Calculated properties

Crystal, Symmetry, System, Theory, Result, expt.
GaInPAs, #8, -, PBE, unit cell dimension a 15.34 Å; b 4.107 Å; cell parameter along the c axis 7.172 Å; ρ 4.818 g/cm³; mean nearest-neighbour (NN) spacing 2.489 Å; β (conventional cell) 117.6 °, -
delta-vanadium nitride, -, -, GFN1-xTB (tight binding), longitudinal sound speed in the polycrystalline material 5.844 km s⁻¹; transverse acoustic velocity vT in polycrystalline form 2.616 km s⁻¹; ΘD (elastic) 434.5 K, "Debye temperature = 527 K (NaCl type, 298 K, diffraction, X-ray Debye-Waller factors)"
AlCoLa2O6, #123, -, CHGNet 0.3.0 (machine-learned potential), lowest q = 0 optical phonon frequency ν_opt (minus sign if imaginary) 58.81 cm^-1, -
CoRu, #156, "(0001) biaxial strain, ε = -2%", revPBE, magnetic moment per atom 0.53 Bohr magnetons per atom, -
Mg2CdCaO4, Cm, -, PBEsol, formation energy from the elements -2.27 eV atom⁻¹, -
WS2 (tungsten disulfide), #194, "(0001) biaxial strain, ε = +1.5%", GFN1-xTB (tight binding), volume 17.5 Å³ per atom, unstrained WS2 (P63/mmc): volume = 17.68 Å³/atom (diffraction)
Ga2PAs, P3m1, +1.5% biaxial strain in the (0001) plane, GLLB-SC, effective mass of electrons 0.13 m_e, -
Al8Ni4Co3Rh, #123, -, LDA, formation energy from the elements -0.73 eV atom⁻¹, -